First-principles data

formula, space group, experimental value, theory, result
SnPbCl4, P-1, -, DFT-r2SCAN, mass density 4.318 g/cc; average nearest-neighbor distance ⟨dNN⟩ 2.706 Å; unit-cell edge length a 7.106 Å; length of lattice vector b 7.135 Å; cell length c 7.902 Å; mean separation ⟨d⟩ between lead and its 7 closest neighbors 2.994 Å
SnGe2Pb5, R3m, -, DFT-r2SCAN, mass density 7.483 g/cc; average nearest-neighbor distance ⟨dNN⟩ 2.775 Å; unit-cell edge length a 4.650 Å; cell length c 46.21 Å; average nearest-neighbor distance at the 4-coordinate Pb site 2.913 Å
ordered MgZn0.25Cd0.75In, P-43m, -, DFT-r2SCAN, mass density 5.505 g/cc; average nearest-neighbor distance ⟨dNN⟩ 2.796 Å; unit-cell edge length a 6.614 Å; mean separation ⟨d⟩ between zinc and its 8 closest neighbors 2.764 Å; mean separation ⟨d⟩ between cadmium and its 8 closest neighbors 2.899 Å
AlIn3Ga2As2P4, C2, -, DFT-HSE06, mass density 4.569 g/cc; average nearest-neighbor distance ⟨dNN⟩ 2.443 Å; unit-cell edge length a 5.739 Å; length of lattice vector b 17.32 Å; cell length c 5.738 Å; β (conventional cell) 90.20 deg
ZrMo3C4 (zirconium molybdenum carbide), I4/mmm, -, DFT-r2SCAN, mass density 8.116 g/cc; average nearest-neighbor distance ⟨dNN⟩ 2.201 Å; unit-cell edge length a 4.444 Å; cell length c 8.850 Å; average nearest-neighbor distance at the 6-coordinate Mo site 2.215 Å
BaPtS (barium platinum sulfide), P6_3/mmc, -, DFT-r2SCAN, mass density 8.515 g/cc; average nearest-neighbor distance ⟨dNN⟩ 2.772 Å; unit-cell edge length a 4.322 Å; cell length c 8.789 Å; average nearest-neighbor distance at the 3-coordinate S site 2.495 Å
ScZrCu6 intermetallic, P4/mmm, -, DFT-r2SCAN, mass density 7.372 g/cc; average nearest-neighbor distance ⟨dNN⟩ 2.729 Å; unit-cell edge length a 5.519 Å; cell length c 3.827 Å; average nearest-neighbor distance at the 12-coordinate Cu site 2.742 Å
Au2Al intermetallic, P-62m, -, DFT-PBEsol, mass density 14.34 g/cc; average nearest-neighbor distance ⟨dNN⟩ 2.709 Å; unit-cell edge length a 7.568 Å; cell length c 2.948 Å; avg. 1NN shell distance (Au site) 2.881 Å
L-SbOF, Pnma, "a = 8.873, b = 4.099, c = 5.483 Å (diffraction, on the paper's own axes)", DFT-PBEsol, mass density 5.035 g/cc; average nearest-neighbor distance ⟨dNN⟩ 1.991 Å; unit-cell edge length a 6.065 Å; length of lattice vector b 4.056 Å; cell length c 8.407 Å; average nearest-neighbor distance at the 7-coordinate Sb site 2.531 Å
SrLu2O4 (strontium lutetium oxide), Cmcm, -, DFT-r2SCAN, mass density 8.451 g/cc; average nearest-neighbor distance ⟨dNN⟩ 2.234 Å; unit-cell edge length a 3.295 Å; length of lattice vector b 10.91 Å; cell length c 10.97 Å; average nearest-neighbor distance at the 6-coordinate Lu site 2.252 Å
Sn2Ge2Te3Se5, P1, -, DFT-PBEsol, mass density 5.245 g/cc; average nearest-neighbor distance ⟨dNN⟩ 2.468 Å; unit-cell edge length a 5.948 Å; length of lattice vector b 5.976 Å; cell length c 10.34 Å; mean separation ⟨d⟩ between selenium and its 2 closest neighbors 2.480 Å
ordered Cs0.5Na0.5YSe2, P-6m2, -, DFT-r2SCAN, mass density 4.615 g/cc; average nearest-neighbor distance ⟨dNN⟩ 2.995 Å; unit-cell edge length a 4.175 Å; cell length c 15.48 Å; average nearest-neighbor distance at the 6-coordinate Na site 3.095 Å
SrNiSi (strontium nickel silicide), P4/nmm, -, DFT-r2SCAN, mass density 4.107 g/cc; average nearest-neighbor distance ⟨dNN⟩ 2.588 Å; unit-cell edge length a 3.988 Å; cell length c 8.869 Å; average nearest-neighbor distance at the 4-coordinate Ni site 2.277 Å
Na3TaS2Se2, Fmm2, -, DFT-r2SCAN, mass density 3.964 g/cc; average nearest-neighbor distance ⟨dNN⟩ 2.548 Å; unit-cell edge length a 9.494 Å; length of lattice vector b 10.99 Å; cell length c 7.576 Å; average nearest-neighbor distance at the 6-coordinate Na site 3.085 Å
KRb3AuICl2, Pm, -, DFT-r2SCAN, mass density 3.607 g/cc; average nearest-neighbor distance ⟨dNN⟩ 3.323 Å; unit-cell edge length a 8.328 Å; length of lattice vector b 4.790 Å; cell length c 8.449 Å; β (conventional cell) 109.5 deg
TiO3 (titanium oxide), Cmcm, -, rVV10, mass density 3.763 g/cc; average nearest-neighbor distance ⟨dNN⟩ 1.754 Å; unit-cell edge length a 3.970 Å; length of lattice vector b 14.34 Å; cell length c 2.973 Å; avg. 1NN shell distance (O site) 1.878 Å